Calculated properties

Within DFT (PBE), InAuPdSn intermetallic (P3m1) is found to have a density of states within about 0.2 eV of the Fermi energy of 0.502 states/eV per atom and an avg. Fermi velocity vF of 8.001 10⁵ m/s.
the bismuth oxide BiO2 (P42/mnm) (+3.6% uniaxial strain along [001]) was studied in r2SCAN meta-GGA, where its volume per atom equals 15.5 Å³ per atom. In the lab, unstrained BiO2 (P21/m) shows a volume of 23.80 Å³/atom (298 K, diffraction).
clausthalite (PbSe) (-1% biaxial strain in the (111) plane) was studied in GFN1-xTB (tight binding), where its volume per atom equals 25.8 Å³ per atom. In the lab, unstrained PbSe (Fm-3m) shows a volume of 28.67 Å³/atom (298 K, diffraction).
the scandium aluminum gallium nitride Sc8AlGaN10 (R-3m) was studied in PET-OMAD-S (machine-learned potential), where its volume per atom equals 10.7 Å³ per atom.
the indium gallium aluminum oxide In2GaAlO6 (P-6m2) (at 8 GPa) was studied in r2SCAN meta-GGA (remark: without LO-TO splitting), where its highest phonon wavenumber at q = 0 (without LO–TO splitting) equals 783 1/cm.
C1 Si1 (P3m1) was studied in DFT (PBE), where its a-axis length equals 3.099 Å, its lattice constant c equals 7.871 Å, its D_calc equals 3.051 g/cm³ and its average nearest-neighbour interatomic distance equals 1.807 Å. When C1 Si1 (α (6H), P63mc) is measured, the density is 3.2 g/cm³.
pre-perovskite PbTiO3 (I4/m) (-1.5% biaxial strain in the (001) plane) was studied in DFT (PBE), where its lattice strain Δd/d0 of the (001) planes equals 0.788 %.
VW3S8 (Imm2) was studied in WC (remark: doubtful: it includes the strain energy of another functional's geometry), where its ΔEf equals -1.07 eV per atom.
the hafnium tantalum carbide HfTa4C5 (Immm) (-0.5% uniaxial strain along [001]) was studied in LAK, where its density of states within about 0.2 eV of the Fermi energy equals 0.242 states/eV per atom.
Within DFT-LDA, a sheet of PbZnSe2 (+4.5% biaxial strain in its plane) (remark: doubtful) is found to have a valence band maximum below the vacuum level of 6.26 eV.
Within r2SCAN+D3(BJ), MgSn3O4 (Pmm2) is found to have an electron effective mass of 0.41 m₀.
Within DFT (PBEsol), LuPtCd2 intermetallic (P4/mmm) (on the lattice of LuPtIn2) is found to have a density of states within about 0.2 eV of the Fermi energy of 0.572 states/eV per atom and an avg. Fermi velocity vF of 6.073 10⁵ m/s.
Within PET-MAD-S 1.6 (machine-learned potential), the indium telluride In3Te4 (Fd-3m) is found to have a G_VRH of 10.59 GPa, a Young's modulus E in the Hill approximation of 29.17 GPa, a c11 of 47.00 GPa, a c12 of 36.09 GPa, a c44 of 16.48 GPa and a Poisson's ratio (Voigt–Reuss–Hill average) of 0.378.
4H-Ag (P63/mmc) (started as P63/mmc) was studied in WC, where its density of states within about 0.2 eV of the Fermi energy equals 0.268 states/eV per atom.
Heusler MnFe2Al (Fm-3m) was studied in DFT (PBEsol) (remark: not the ground state; doubtful), where its density of states within about 0.2 eV of the Fermi energy equals 0.450 states/eV per atom and its spin polarization P close to the Fermi level equals 82.87 %.
Within r2SCAN meta-GGA, Ag2VNbO6 (Fm-3m) is found to have a directionally averaged hole effective mass (harmonic mean) of 1.576 m₀.